Task: estimate the SevenNet-l3i5+D3(BJ) (machine-learned potential) result for YAlN$_2$ (P3m1, trigonal).
Answer: compression modulus 138 GPa

Q: What does GGA-PBEsol give for MgFeF4 (Cmmm)?
A: The compression modulus is 105 GPa.

Task: estimate the GGA-PBEsol result for TaMoW$_2$ (Pmmm, orthorhombic).
Answer: compression modulus 294 GPa

Task: estimate the GGA-PBEsol result for MnFeNiAl (F$\bar{4}$3m, cubic).
Answer: compression modulus 204 GPa

Task: estimate the PET-OMat-S (machine-learned potential) result for Ta3MoO6 (R3).
Answer: compression modulus 221 GPa

Task: estimate the MACE-MPA-0 (machine-learned potential) result for SrTiO$_2$ (R3m, rhombohedral).
Answer: compression modulus 80 GPa

Q: What does r²SCAN give for zinc-blende NbN (F-43m)?
A: The compression modulus is 241 GPa.
As measured, NbN (hexagonal epsilon, P63/mmc) has a bulk modulus of 373 GPa (ceramic, 300 K, ultrasonic measurements).

Task: estimate the PET-OMat-S (machine-learned potential) result for CoPt$_7$Si$_8$ (Pm, monoclinic).
Answer: compression modulus 177 GPa

Q: What does PET-OMat-S (machine-learned potential) give for Sn$_5$Ge$_3$Si$_4$ (P3m1, trigonal)?
A: The compression modulus is 50 GPa.

Q: What does GGA-PBE give for ordered InP$_{0.6}$As$_{0.4}$ (I$\bar{4}$m2, tetragonal)?
A: The compression modulus is 53 GPa.

Q: What does GGA-PBEsol give for half-Heusler TiNiSi?
A: The compression modulus is 170 GPa.

Q: What does PET-OMat-S (machine-learned potential) give for PbSi$_4$C$_5$ (R3m, rhombohedral)?
A: The compression modulus is 169 GPa.

Task: estimate the SevenNet-0 (machine-learned potential) result for Ga$_3$As$_2$Sb (P3m1, trigonal).
Answer: compression modulus 47 GPa

Task: estimate the PET-OMAD-S (machine-learned potential) result for CsBa$_2$Br$_5$ (I4/mcm, tetragonal).
Answer: compression modulus 13 GPa

Task: estimate the MACE-MPA-0 (machine-learned potential) result for PaN (P6$_3$/mmc, hexagonal).
Answer: compression modulus 186 GPa

Task: estimate the SevenNet-0 (machine-learned potential) result for WZrSi$_2$ (Pmc2$_1$, orthorhombic).
Answer: compression modulus 183 GPa

Task: estimate the PET-OMat-S (machine-learned potential) result for Ni$_2$HfSnO$_6$ (R3, rhombohedral).
Answer: compression modulus 160 GPa

Task: estimate the PBE+D3(BJ) result for AgAsBr$_4$ (C2/m, monoclinic).
Answer: compression modulus 17 GPa

Q: What does GGA-PBEsol give for Ag2SiO3 (Cmcm) (remark: doubtful: the cell is unstable against strain in DFT)?
A: The compression modulus is 73 GPa.

Task: estimate the LDA result for AuBe (P213).
Answer: compression modulus 178 GPa

Task: estimate the LDA result for YGaN$_2$ (P3m1, trigonal).
Answer: compression modulus 138 GPa

Q: What does r²SCAN give for Cs$_2$MoNaF$_6$ (Fm$\bar{3}$m, cubic)?
A: The compression modulus is 42 GPa.

Q: What does PET-MAD-S 1.6 (machine-learned potential) give for Ba$_4$AlSn$_3$ (Pmm2, orthorhombic)?
A: The compression modulus is 28 GPa.

Task: estimate the GGA-PBEsol result for zinc-blende AlP.
Answer: compression modulus 87 GPa
When it is measured, the bulk modulus is 95 GPa.